hexagonal BaVSe3: calculated and measured properties

Volume
- calculated, MACE-MPA-0 (machine-learned potential): 24.93 Å³/atom
- calculated, PET-OMat-S (machine-learned potential): 25.65 Å³/atom
- calculated, DFT-PBE: 25.46 Å³/atom
- calculated, DFT-r2SCAN: 25.44 Å³/atom
- experiment: 24.87 Å³/atom (diffraction)

Lattice constant a
- calculated, DFT-PBE: 7.012 Å
- experiment: 6.999 Å (diffraction)

Lattice constant c
- calculated, DFT-PBE: 5.987 Å
- experiment: 5.862 Å (295 K)